Simulation summary

| Crystal | Space group | System | experimental value | Method | Remark | Result |
|---|---|---|---|---|---|---|
| AlScBi2O6 | No. 123 | at 6 GPa | - | PBE | - | calculated electronic band gap 1.07 eV |
| ordered V3Ge0.5Si0.5 | No. 200 | -1.2% uniaxial deformation along [001] | - | SevenNet-l3i5 (machine-learned potential) | - | strain energy 0.725 meV atom⁻¹; uniaxial stress (+ tensile, − compressive) -1.394 GPa |
| Al2CS | R3m | - | - | PET-OMAD-S (machine-learned potential) | without LO-TO splitting | top zone-centre optical mode 727 cm-1 |
| Al2NiRu | No. 123 | -1.5% uniaxial deformation along [100] | - | PET-OMat-S (machine-learned potential) | - | lowest zone-center optical phonon frequency (negative if imaginary) 163.0 cm-1 |
| AlInCu2O4 | No. 164 | - | - | PBEsol | - | heat of formation -1.52 eV atom⁻¹ |
| Ca2F3Cl | R3m | at 4 GPa | - | PBE | - | V/N 16.2 A^3/atom |
| SnTiPb2O6 | No. 123 | - | - | r²SCAN | doubtful: it includes the strain energy of another functional's geometry | heat of formation -2.11 eV atom⁻¹ |
| Cd3SSe2 | I4/mmm | - | - | PBEsol | - | N(E) within ~0.2 eV of EF 0.237 states/eV per atom |
| ordered HgS0.8Te0.2 | No. 119 | +2% (100) biaxial strain | - | PBEsol | - | V/N 27.7 A^3/atom |
| sinoite (disilicon dinitride oxide) | - | +1.2% (010) biaxial strain | - | PBE | - | harmonic average of the effective mass of holes over crystal directions 2.115 m_0; strain energy 3.129 meV atom⁻¹; mean in-plane stress (negative in compression) 3.499 GPa |
| NaTl3 | Pm-3m | - | - | MACE-MPA-0 (machine-learned potential) | - | polycrystalline shear modulus in the Voigt-Reuss-Hill approximation 5.30 GPa; Young's modulus E in the Hill approximation 14.65 GPa; C11 23.88 GPa; C12 19.51 GPa; C44 9.45 GPa; Voigt-Reuss-Hill Poisson ratio ν_VRH 0.384 |
| ordered Mg0.5Zn0.5O | No. 31 | +1% uniaxial deformation along [010] | Mg0.5Zn0.5O (alloy, P63mc): band gap = 4.5 eV (film) | PBE | - | calculated minimum vertical band gap 1.750 eV |
| W2SrBaO8 | No. 82 | +0.75% (001) biaxial strain | - | PET-OMat-S (machine-learned potential) | - | strain energy 0.627 meV atom⁻¹; mean in-plane stress (negative in compression) 0.800 GPa |
| GaScMgO4 | No. 160 | -0.5% uniaxial deformation along [0001] | - | PBEsol | - | lattice constant a 3.304 Å; unit-cell edge length c 24.92 Å; crystallographic density Dx 4.291 g/cm³; average distance from each atom to its closest neighbor 1.970 Å; shortest O–neighbor distance in the first coordination shell 1.909 Å; longest O–neighbour distance in the first coordination sphere 2.157 Å |
| GeMoO5 | No. 31 | - | - | PBE | - | calculated electronic band gap 0.00 eV |
| ordered PdSe1.5S0.5 | No. 4 | -0.5% uniaxial deformation along [010] | - | rev-vdW-DF2 | - | longest S–neighbour distance in the first coordination sphere 2.384 Å; mean ε_trans 0.357 % |
| ordered Si0.5Ge0.5 | No. 119 | - | - | Tersoff (force field) | - | C44 68.22 GPa; Voigt-Reuss-Hill Poisson ratio ν_VRH 0.235; estimated Vickers hardness (empirical correlation) 8.378 GPa; polycrystalline longitudinal sound velocity 6.385 km s⁻¹; polycrystalline shear wave velocity 3.757 km s⁻¹; ΘD (elastic) 447.4 K |
| AlSc5N6 | No. 12 | -1% uniaxial deformation along [100] | - | PBE | - | V/N 11.0 A^3/atom |
| ordered AlAs0.5Sb0.5 | No. 160 | - | - | PET-OMat-S (machine-learned potential) | - | heat of formation -0.28 eV atom⁻¹ |
| ordered Cd0.5Zn0.5O | No. 156 | at 10 GPa | - | revPBE | - | V/N 13.6 A^3/atom |
| TiZrNbHfO8 | No. 82 | +2.4% (001) biaxial strain | - | PBE | - | V/N 11.5 A^3/atom |
| wurtzite indium phosphide | No. 186 | +4.5% uniaxial deformation along [0001] | - | PBE | - | mean ε_trans -0.826 % |
| CsSnClI2 | Pmmm | - | - | PBE0 | - | calculated minimum vertical band gap 2.925 eV |
| NbTaS5 | No. 6 | - | - | PBEsol | doubtful: it includes the strain energy of another functional's geometry | heat of formation -0.78 eV atom⁻¹ |
| ordered In0.5Al1.5O3 | No. 8 | -2.25% (100) biaxial strain, out-of-plane dimension fixed | - | PBEsol | - | calculated electronic band gap 3.43 eV |
| ScInBN3 | P-3m1 | - | - | PET-OMAD-S (machine-learned potential) | - | V/N 9.7 A^3/atom |
| TaMoCo4Ni2 | Amm2 | +1.6% biaxial strain in the (010) plane, other dimensions held | - | LDA | - | N(E) within ~0.2 eV of EF 0.902 states/eV per atom; spin polarization around the Fermi energy -23.51 %; largest single-site spin moment (m_max) 0.170 μB; strain energy 11.37 meV atom⁻¹; mean in-plane stress (negative in compression) 10.10 GPa |
| cubic PbHfO3 | Pm-3m | - | PbHfO3 (perovskite, Pbam): band gap = 3.4 eV (optical measurement) | revPBE | - | calculated minimum vertical band gap 2.535 eV |
| SrRu2SnO6 | Fm-3m | - | - | TPSS | doubtful: it includes the strain energy of another functional's geometry | heat of formation -1.36 eV atom⁻¹ |
| NbTaV2O8 | No. 12 | - | - | r²SCAN | - | N(E) within ~0.4 eV of EF 0.412 states/eV per atom; spin polarization around the Fermi energy 85.88 %; largest single-site spin moment (m_max) 1.638 μB |
| TiSiC2 | No. 156 | at 3 GPa | - | PBE | - | lattice constant a 3.183 Å; unit-cell edge length c 10.60 Å; crystallographic density Dx 3.569 g/cm³; average distance from each atom to its closest neighbor 1.937 Å; shortest C–neighbor distance in the first coordination shell 1.889 Å; longest C–neighbour distance in the first coordination sphere 2.081 Å |
| TiGa2SrO6 | No. 155 | fixed SrAl2TiO6 cell | - | AM05 | doubtful | harmonic average of the effective mass of holes over crystal directions 2.032 m_0 |